- PtCo2FeN in No. 123, at 3 GPa: DFT-PBEsol lattice constant a 3.726 Å, lattice constant c 3.803 Å, density 12.04 g/cm³, mean distance to the nearest neighbour 2.025 Å, shortest distance from Co to its first shell of neighbours 1.863 Å, longest distance from Co to its first shell of neighbours 1.863 Å
- AlAgMg2S4 in No. 42: DFT-HSE06 lattice constant a 8.090 Å, lattice constant b 8.089 Å, lattice constant c 10.76 Å, density 2.940 g/cm³, mean distance to the nearest neighbour 2.345 Å
- HfGe2 in Cmcm: DFT-r2SCAN lattice constant a 3.781 Å, lattice constant b 15.02 Å, lattice constant c 3.743 Å, density 10.11 g/cm³, mean distance to the nearest neighbour 2.665 Å, shortest distance from Hf to another atom 2.754 Å; vs experiment: a = 3.793 Å (polycrystal, powder X-ray diffraction, on the paper's own axes)
- In2AuNi2Cu in No. 65: DFT-r2SCAN lattice constant a 5.324 Å, lattice constant b 8.772 Å, lattice constant c 4.382 Å, density 9.859 g/cm³, mean distance to the nearest neighbour 2.587 Å, shortest distance from Au to its first shell of neighbours 2.565 Å
- Sn4Si9C in No. 8, +0.8% uniaxial strain along [001]: DFT-r2SCAN lattice constant a 17.00 Å, lattice constant b 3.907 Å, lattice constant c 9.889 Å, density 4.023 g/cm³, mean distance to the nearest neighbour 2.307 Å, shortest distance from C to its first shell of neighbours 1.935 Å
- C22F14 in C2/m: HSE06+D3 lattice constant a 8.977 Å, lattice constant b 7.693 Å, lattice constant c 13.33 Å, density 1.933 g/cm³, mean distance to the nearest neighbour 1.325 Å, β of the conventional cell 98.24 °; vs experiment: a = 8.956, b = 7.671, c = 13.26 Å (X-ray diffraction, on the paper's own axes)
- Ir4Mg2SrSi4 in No. 121: DFT-r2SCAN lattice constant a 6.992 Å, lattice constant c 8.059 Å, density 8.576 g/cm³, mean distance to the nearest neighbour 2.463 Å, shortest distance from Si to its first shell of neighbours 2.284 Å, longest distance from Si to its first shell of neighbours 2.440 Å
- wurtzite-derived Zn2PN3: DFT-r2SCAN lattice constant a 9.336 Å, lattice constant b 5.451 Å, lattice constant c 4.925 Å, density 5.400 g/cm³, mean distance to the nearest neighbour 1.755 Å; vs experiment: a = 9.378, b = 5.477, c = 4.924 Å (powder X-ray diffraction, on the paper's own axes)
- Mo3InO9 in P6mm, +1.2% uniaxial strain along [0001]: DFT-r2SCAN lattice constant a 7.269 Å, lattice constant c 4.099 Å, density 4.839 g/cm³, mean distance to the nearest neighbour 1.885 Å, shortest distance from Mo to its first shell of neighbours 1.709 Å, longest distance from Mo to its first shell of neighbours 1.925 Å
- CuLaO3 in No. 221: DFT-r2SCAN lattice constant a 3.841 Å, density 7.341 g/cm³, mean distance to the nearest neighbour 2.079 Å, shortest distance from Cu to its first shell of neighbours 1.920 Å, longest distance from Cu to its first shell of neighbours 1.920 Å
- Se2S in No. 4, -3.6% biaxial strain in the (001) plane: HSE06+D3 lattice constant a 4.220 Å, lattice constant b 8.375 Å, lattice constant c 4.718 Å, density 3.784 g/cm³, mean distance to the nearest neighbour 2.202 Å, shortest distance from Se to its first shell of neighbours 2.200 Å
- Ba6SiGeO2 in No. 121: DFT-r2SCAN lattice constant a 7.563 Å, lattice constant c 10.78 Å, density 5.151 g/cm³, mean distance to the nearest neighbour 2.857 Å, shortest distance from Ge to its first shell of neighbours 3.432 Å, longest distance from Ge to its first shell of neighbours 3.781 Å
- CrVB8 in No. 31, at 8 GPa: DFT-r2SCAN lattice constant a 2.832 Å, lattice constant b 10.94 Å, lattice constant c 4.732 Å, density 4.292 g/cm³, mean distance to the nearest neighbour 1.796 Å, mean distance from the V site to its 12 nearest neighbours 2.179 Å
- MgIr2Ga2 in P4/mbm, at 6 GPa: DFT-r2SCAN lattice constant a 7.154 Å, lattice constant c 2.858 Å, density 12.45 g/cm³, mean distance to the nearest neighbour 2.555 Å, shortest distance from Mg to its first shell of neighbours 2.785 Å, longest distance from Mg to its first shell of neighbours 3.036 Å
- WC-type ZrTe, +2.4% uniaxial strain along [11-20]: DFT-r2SCAN lattice constant a 3.812 Å, lattice constant c 3.840 Å, density 7.409 g/cm³, mean distance to the nearest neighbour 2.924 Å, shortest distance from Zr to its first shell of neighbours 2.924 Å, longest distance from Zr to its first shell of neighbours 2.938 Å; vs experiment: unstrained ZrTe (P-6m2): a = 3.763, c = 3.862 Å (diffraction)
- Y6C2N in No. 12, +3% biaxial strain in the (010) plane: DFT-r2SCAN lattice constant a 16.35 Å, lattice constant b 3.545 Å, lattice constant c 7.529 Å, density 4.503 g/cm³, mean distance to the nearest neighbour 2.470 Å, shortest distance from Y to its first shell of neighbours 2.459 Å